r²SCAN run on Sr2Pd2Mn2SiGe3 (C2) finished: mean atomic volume = 19.6 Å3/atom
GFN1-xTB (tight binding) run on GeSi3 (Cc), -1.5% uniaxial strain along [100] finished: mean atomic volume = 20.6 Å3/atom
r²SCAN run on Ni5Sn (Cmmm) finished: mean atomic volume = 11.8 Å3/atom
PET-OMAD-S (machine-learned potential) run on alpha-Sn (Fd-3m), at 1 GPa finished: mean atomic volume = 34.0 Å3/atom; vs measured: Sn (Fd-3m) at ambient pressure: volume 34.19 Å³/atom (diffraction)
vdW-DF2 run on rhombohedral magnesium silicon nitride (No. 166) finished: mean atomic volume = 14.2 Å3/atom
LDA run on cubic iron monosilicide (No. 221) finished: mean atomic volume = 10.0 Å3/atom
SevenNet-l3i5 (machine-learned potential) run on triclinic Ag2 Sn1 (No. 2) finished: mean atomic volume = 20.5 Å3/atom
PBEsol run on SC16 gallium arsenide, +1% uniaxial deformation along [001] finished: mean atomic volume = 20.9 Å3/atom; vs measured: unstrained GaAs (F-43m): volume 22.59 Å³/atom (diffraction)
LDA run on HgSnSe (P3m1) finished: mean atomic volume = 25.1 Å3/atom
PBEsol run on LaCuAl6 (P4/mmm) finished: mean atomic volume = 18.9 Å3/atom
PBEsol run on rhombohedral Ge1 Mn3 Nb2 (No. 166) finished: mean atomic volume = 13.3 Å3/atom
PET-OMAD-S (machine-learned potential) run on trigonal Cl1 Cs1 O6 Ti1 (No. 149), (0001) in-plane biaxial strain of -2.4% finished: mean atomic volume = 14.6 Å3/atom